Calculated properties

Q: What does GGA-PBEsol give for Al2RuZr in Cmcm?
A: The formation energy is -0.51 eV/atom.

Task: estimate the GGA-PBEsol result for ZnCs2SiTe4 in I-42m.
Answer: formation energy -0.59 eV/atom

Q: What does HSE give for CuTa2 in P2_1/m?
A: The formation energy is 0.11 eV/atom.

Q: What does GGA-PBEsol give for SnGaCu in F-43m?
A: The formation energy is -0.05 eV/atom.

Q: What does OFR2 give for VScF6 in Fm-3m?
A: The formation energy is -3.41 eV/atom.

Q: What does r2SCAN+rVV10 give for VZr2S3Se3 in P3m1?
A: The formation energy is -1.43 eV/atom.

Task: estimate the HSE result for GaCuNiPd in I-4m2.
Answer: formation energy -0.43 eV/atom

Task: estimate the GGA-PBEsol result for Au5Co in Cmmm (remark: not the ground state).
Answer: formation energy 0.15 eV/atom

Task: estimate the HSE result for TiZrZn2O6 in R3.
Answer: formation energy -2.59 eV/atom

Task: estimate the SevenNet-0 (machine-learned potential) result for PdCuV6 in Pm-3.
Answer: formation energy -0.03 eV/atom

In experiments on Si3N4 (P63/m), the formation enthalpy is -828 kJ/mol, or -1.226 eV/atom (powder, 298.15 K, fluorine combustion calorimetry).
Task: estimate the GGA-PBEsol result for β-silicon nitride.
Answer: formation energy -1.22 eV/atom

Task: estimate the GGA-PBEsol result for In2B5N4As3 in Cm.
Answer: formation energy -0.10 eV/atom

Task: estimate the HSE result for ZnMnIn2F6 in Fm-3m.
Answer: formation energy -2.25 eV/atom

Task: estimate the r²SCAN result for SnHgCu2Te2Se2 in Fmm2.
Answer: formation energy -0.25 eV/atom

Q: What does GGA-PBEsol give for In3Au3AlAs7 in R3m?
A: The formation energy is 0.02 eV/atom.

Q: What does r²SCAN give for MgTiCu2 in P4/mmm?
A: The formation energy is -0.08 eV/atom.

Task: estimate the PET-OMat-S (machine-learned potential) result for GaRuY in P-62m.
Answer: formation energy -0.49 eV/atom

Task: estimate the r²SCAN result for Ru3Ta2Nb in Cmmm.
Answer: formation energy -0.25 eV/atom

Task: estimate the HSE result for Mg2SrBaSiGe in Imm2.
Answer: formation energy -0.52 eV/atom

Task: estimate the r²SCAN result for WLu2O6 in I-42m.
Answer: formation energy -3.18 eV/atom

Task: estimate the DFT-LDA result for Ca2BaO3 in Immm.
Answer: formation energy -3.21 eV/atom

Experimentally, SnO2 (tetragonal, P42/mnm) has a formation enthalpy of -580.7 kJ/mol (298 K).
Q: What does DFT-LDA give for tin dioxide (SnO2) in P6_322 (remark: doubtful: it includes the strain energy of another functional's geometry)?
A: The formation energy is -1.50 eV/atom.

Q: What does r²SCAN give for Zn3Te2Cl2 in I2_13?
A: The formation energy is -0.76 eV/atom.

Task: estimate the SevenNet-l3i5 (machine-learned potential) result for Rh5Mg in P-62m.
Answer: formation energy -0.18 eV/atom

Task: estimate the DFT-LDA result for Al2AsP in R3m.
Answer: formation energy -0.53 eV/atom

Q: What does GGA-PBEsol give for rubidium aluminate (RbAlO2) in I-42d?
A: The formation energy is -2.58 eV/atom.

Q: What does GGA-PBEsol give for BiIn4Cu2SbTe4 in C222?
A: The formation energy is -0.13 eV/atom.

Task: estimate the GGA-PBEsol result for LuInN2 in I41/amd.
Answer: formation energy -0.88 eV/atom

Q: What does r2SCAN+D3(BJ) give for Cd4SSeTe2 in I-42m (remark: doubtful: it includes the strain energy of another functional's geometry)?
A: The formation energy is -0.62 eV/atom.

Task: estimate the PET-OMat-S (machine-learned potential) result for Al4NiPt2Cu in Cmmm (remark: doubtful: it relaxed to a cell whose proportions differ from the given one's by over 8%).
Answer: formation energy -0.69 eV/atom

Q: What does DFT-LDA give for Ga3BaSi in I4mm?
A: The formation energy is -0.42 eV/atom.

Q: What does MACE-MPA-0 (machine-learned potential) give for BeCs4P2 in R-3m?
A: The formation energy is -0.35 eV/atom.